Computed values

Sc3HF2Br3I3 (Cm)
functional: HSE06+D3(BJ)
VRH shear modulus G: 17.64 GPa
VRH Young's modulus: 45.69 GPa
highest Γ-point phonon frequency of the simulation cell: 1029 cm⁻¹
ΔH_mix relative to ScHBrI (R3m) and ScFBrI (R3m): -2.191 meV/atom
Poisson's ratio νH in the Hill approximation: 0.295

ordered PbSe0.8Te0.2 (R-3m), at 4 GPa
functional: HISS
computed electronic band gap: 0.69 eV

Y2SrSe4 (Fd-3m)
functional: DFT (r2SCAN)
cell volume per atom: 32.3 Å3/atom

ZnPt2In (Pmm2), -0.5% biaxial strain in the (010) plane
functional: DFT-PBEsol
frequency of the lowest Γ-point optical mode (negative values denote imaginary frequencies): 42.24 cm⁻¹

Ni2In-type CaH2, started as P63/mmc
functional: SCAN+rVV10
cell volume per atom: 11.0 Å3/atom
observed: CaH2 (Pnma): volume 11.98 Å³/atom (diffraction)

YSH (P6_3/mmc), -2% biaxial strain in the (11-20) plane
functional: hybrid DFT (HSE06)
lattice strain perpendicular to the (11-20) planes: 0.965 %

BaCa3O4 (P4/mmm)
functional: DFT-PBEsol
E_f: -2.81 eV per atom

SnHf2SSe5 (P3m1)
functional: GLLB-SC
orientationally averaged effective hole mass (harmonic average): 0.333 m₀

ilmenite-type MgGeO3 (R-3), -3% biaxial strain in the (10-10) plane
functional: DFT-PBEsol
cell volume per atom: 9.4 Å3/atom
observed: unstrained MgGeO3 (R-3): volume 9.67 Å³/atom (diffraction)

Cu5Co4 (I4/mmm), on the lattice of Co4Pt5
functional: DFT-PBEsol
computed electronic band gap: 0.00 eV

NbLuO4 (P2/c)
functional: PET-OMAD-S (machine-learned potential)
Tr(κL)/3 at 300 K: 2.587 W/m·K
directionally averaged lattice thermal conductivity at 300 K without isotope scattering: 2.587 W/m·K

AlGa3N3As (P3m1), +2.4% shear strain between [1-100] and [11-20]
functional: DFT-PBEsol
remark: without LO-TO splitting
highest Γ-point phonon frequency: 621 cm⁻¹

ordered Cs0.5K0.5Br (R-3m), at 3 GPa
functional: DFT (r2SCAN)
cell volume per atom: 36.1 Å3/atom

CuAgMnSiTe4 (I-4)
functional: PBEsol+DMFT
largest lasting magnetic moment of any d shell in the paramagnetic regime: 4.833 μ_B
largest instantaneous d-electron local moment: 4.851 μ_B

InAl3Si2S2 (C2)
functional: DFT-PBEsol
cell volume per atom: 22.7 Å3/atom

W3Cr (Fm-3m)
functional: hybrid DFT (HSE06)
K0: 311 GPa